C4H6O2S2 in P-1, #2, under 3 GPa pressure | DD-r²SCANH | calculated band gap: 4.99 eV
Mg3STe2 in Imm2, #44 | DFT-r2SCAN | hole mass (harmonic mean over directions): 0.703 m_e | shear modulus (Hill average): 16.05 GPa | Young's modulus (Hill average): 42.91 GPa | Poisson's ratio (Hill average): 0.337 | longitudinal speed of sound in a polycrystal: 4.396 km/s
ZrNbSe3Te in Pm, +3% biaxial strain in the (001) plane, other dimensions held | DFT-HSE06 | density of states within about 0.4 eV of the Fermi level: 0.467 states/eV per atom
NaLi2CrO4 (sodium lithium chromium oxide) in I-42m, #121 | TASK | density of states within about 0.2 eV of the Fermi level: 0.396 states/eV per atom | spin polarisation near the Fermi level: 100 % | largest spin moment on one atom: 1.091 μB
CuC2N3 in Cmcm, -1% uniaxial strain along [001] | HSE06+D3 | lattice constant a: 3.611 Å | lattice constant b: 6.310 Å | lattice constant c: 15.48 Å | density: 2.441 g/cm³ | mean distance to the nearest neighbour: 1.290 Å | shortest distance from Cu to its first shell of neighbours: 1.808 Å [expt.: CuC2N3 (Cmcm): a = 3.563, b = 6.111, c = 15.259 Å (293 K, powder X-ray diffraction, on the paper's own axes)]
La2YBiTe2 (lanthanum yttrium bismuth telluride) in Imm2, #44, +2.4% [001] uniaxial strain, lateral dimensions fixed | DFT (LDA) | density of states within about 0.2 eV of the Fermi level: 0.528 states/eV per atom
LiBa2CuP2 in P-6m2 | DFT-PBEsol (remark: doubtful: the gap is so narrow that the bands may be inverted) | hole mass (harmonic mean over directions): 0.198 m_e
Hg4ZnSeTe4 in Cm, #8 | PET-MAD-S 1.6 (machine-learned potential) | lowest optical phonon at the zone centre (negative if imaginary): 17.52 cm⁻¹
Rb2GeSb2 in Ibam, #72 | SevenNet-0+D3(BJ) (machine-learned potential) | bulk modulus: 13 GPa
In6GaP2Sb5 in R3m, #160 | DFT-r2SCAN | density: 5.361 g/cm³ | mean distance to the nearest neighbour: 2.684 Å | lattice constant a: 4.468 Å | lattice constant c: 76.81 Å | mean distance from the P site to its 4 nearest neighbours: 2.613 Å
C6H5FN2S2 in P21/c, #14 | DFT (LDA) (remark: doubtful: it includes the strain energy of another functional's geometry) | formation energy: -0.12 eV per atom
C6H4BrNO in P21, #4 | HSE06+D3(BJ) | calculated band gap: 2.20 eV
LiPt4PdSb (lithium platinum palladium antimonide) in P4/mmm, #123 | SCAN | calculated band gap: 0.00 eV
Hf2Cu2GeSiSb2 in P-4m2, #115 | DFT-HSE06 | density of states within about 0.2 eV of the Fermi level: 0.121 states/eV per atom | shear modulus (Hill average): 59.27 GPa | Young's modulus (Hill average): 150.3 GPa | elastic constant C11: 197.9 GPa | elastic constant C12: 78.98 GPa | elastic constant C13: 78.27 GPa
Co4PtPd2Ni3 in P4mm, at 20 GPa | AM05 | density of states within about 0.2 eV of the Fermi level: 1.258 states/eV per atom | spin polarisation near the Fermi level: -68.21 % | largest spin moment on one atom: 1.746 μB
Bi2YS4Cl in C2/m, at 1 GPa | SCAN | calculated smallest direct gap: 2.168 eV